First-principles data

compound; symmetry; system; method; remark; computed band gap Eg [eV]; expt.
W3MoS3Se5; P3m1, #156; under 3 GPa; GFN1-xTB (tight binding); -; 0.7; -
Cs2TeSOF4; Cm, #8; -; PBEsol; -; 1.9; -
In2NAs; P-4m2, #115; (001) in-plane biaxial strain of -0.8%; LDA; -; 0.0; -
NbW; Fd-3m; -3% uniaxial strain along [001]; PBEsol; -; 0.0; -
Ba2SrIn4O9; R32, #155; -; DD-r2SCANH; -; 4.1; -
Ga2AlN3; I-4m2, #119; -; LC-ωPBE; -; 9.3; Ga2AlN3 (alloy, P63mc): band gap 4.09 eV (film, photoluminescence peak)
TiPtSSe3; Pm, #6; ε_biax = +1.5% in the (100) plane, all other strains zero; LDA; -; 0.0; -
Mn3Ru; Pm-3m, #221; -; GAM; doubtful; 0.0; -